Calculated properties

YAlCO (space group P63mc); GW (G0W0@HSE06); computed electronic band gap: 2.62 eV
HfTiMnNi (space group P4mm), on the lattice of HfTiMnRh; LDA; computed electronic band gap: 0.00 eV
BaMg2SbBi (space group P3m1); DD-RSH-CAM; computed electronic band gap: 1.31 eV
Ti2MoPt (space group Fm-3m); LDA; computed electronic band gap: 0.00 eV
TbY2AuZn2 (space group P-3m1); HSE06; computed electronic band gap: 0.00 eV
ordered HgBeS0.5Se1.5 (space group P3m1), in the Cd2Be2SSe3 lattice; GW (G0W0@HSE06); computed electronic band gap: 1.21 eV
ordered Hg0.25Zn0.75S (space group Cm), at p = 0.5 GPa; HSE06; computed electronic band gap: 2.26 eV
PdAu2Zn2 (space group R-3m), -1% (0001) biaxial strain; LDA; computed electronic band gap: 0.00 eV
BaLiCu2 (space group R3m); PBEsol; computed electronic band gap: 0.00 eV
ordered TlGaS1.5Te0.5 (space group P3m1); HISS; computed electronic band gap: 0.92 eV
Cs2SrPbCl6 (space group Fm-3m); DD-RSH-CAM; computed electronic band gap: 6.81 eV
MgGa2SiN4 (space group I-42m), +3% (001) biaxial strain; r²SCAN0; computed electronic band gap: 4.93 eV
Cs4ZnSb2 (space group R-3m); HSE06; computed electronic band gap: 1.37 eV
CuPt-ordered In0.5Al0.5P (space group R3m); HSE06; computed electronic band gap: 2.06 eV; vs measured: In0.5Al0.5P (zincblende random alloy, F-43m): smallest direct gap 2.6 eV (film, low-temperature optical absorption)
Al2GaPO7 (space group Cm); r²SCAN+D4; computed electronic band gap: 5.51 eV
Nb3VW2 (space group P3m1); LDA; computed electronic band gap: 0.00 eV
AuGaTe2 (space group I-42d); r²SCAN+SOC (remark: doubtful: so small a gap may close between the k-points); computed electronic band gap: 0.03 eV
chalcostibite CuSbS2 (space group Pnma); DD-RSH-CAM; computed electronic band gap: 1.71 eV; vs measured: band gap 1.5 eV
Sr2MnSnO6 (space group I4/m); AK13; computed electronic band gap: 1.13 eV
ZrRuFeSi (space group F-43m); PBEsol; computed electronic band gap: 0.27 eV
Ba2CuO2F (space group R-3m); TASK; computed electronic band gap: 3.19 eV
ordered Ba0.5Sr0.5Al2O4 (space group P-31m); evGW@r²SCAN; computed electronic band gap: 7.72 eV
HfZr2Ag (space group Cmmm); r2SCAN; computed electronic band gap: 0.00 eV
NbPt2Al (space group P4/mmm); HSE06; computed electronic band gap: 0.00 eV